Computed values

r2SCAN run on K9Hg5TlTe5 (I-4, No. 82) finished: volume = 35 Å³/atom
r2SCAN+U run on Bi2Ni6O9 (P-3, No. 147) finished: volume = 14 Å³/atom
r2SCAN+D4 run on GeSiSe3 (P21/c, No. 14) finished: volume = 26 Å³/atom
r2SCAN+rVV10 run on ordered W0.5Mo0.5Se2 (Ama2, No. 40) finished: volume = 22 Å³/atom
r2SCAN run on Ca6Mg20In3H (R-3m, No. 166), NM calculation finished: volume = 25 Å³/atom
r2SCAN run on Ir2Si (R-3m) finished: volume = 15 Å³/atom
r2SCAN run on K4TlVMo2O12 (P-1, No. 2) finished: volume = 18 Å³/atom
r2SCAN run on Mo6Ni3GeN2 (C2, No. 5) finished: volume = 12 Å³/atom
r2SCAN+rVV10 run on Sc6Ge5Se18 (P-3m1, No. 164) finished: volume = 25 Å³/atom
r2SCAN run on SrAgAsO4 (Cmcm, No. 63) finished: volume = 15 Å³/atom
r2SCAN+U run on chromium(III) tetraphosphate (Cr2P4O13) (P21/c, No. 14) finished: volume = 12 Å³/atom; vs observed: volume = 11.81 Å³/atom (diffraction)
r2SCAN run on ThOs2P2 (C2/c, No. 15) finished: volume = 19 Å³/atom